First-principles data

compound & space group & method & mean atomic volume [Å³ per atom] & measured \\
\hline
ordered Sb2Se1.5Te1.5 & No. 12 & GGA-PBEsol & 28.9 & - \\
RbAgB2F8 & No. 38 & PET-MAD-S 1.6+D3(BJ) (machine-learned potential) & 15.3 & - \\
PbSnI6 & No. 146 & PBE+D3 & 43.7 & - \\
InGaP2 & Cm & GGA-PBE & 23.5 & - \\
SnGeSb4Te8 & No. 12 & rev-vdW-DF2 & 31.8 & - \\
Li4ZrTiSi2O10 & No. 99 & MACE-MPA-0 (machine-learned potential) & 10.9 & - \\
ordered Sn0.5Si0.5O2 & No. 47 & SCAN & 10.0 & - \\
B2 RuAl & - & PET-OMat-S (machine-learned potential) & 13.6 & volume 13.39 Å³/atom (diffraction) \\
BaSrSnTiO6 & No. 25 & GGA-PBE & 13.6 & - \\
Cd6TeSSe4 & Cm & Stillinger-Weber (force field) & 28.1 & - \\
alpha-quartz GeO2 & P3221 & DFT-LDA & 12.8 & volume 13.53 Å³/atom (diffraction) \\
Cd6S5Se & No. 1 & GGA-PBEsol & 25.4 & - \\